First-principles data

PBE0@PBE run on boron nitride [P-6m2], 2D sheet, thickness of 5 layers finished: theoretical smallest direct gap = 6.596 eV; vs experiment: BN (hexagonal (h-BN), P63/mmc): smallest direct gap 6.45 eV (film, doped, 300 K, photocurrent excitation spectroscopy)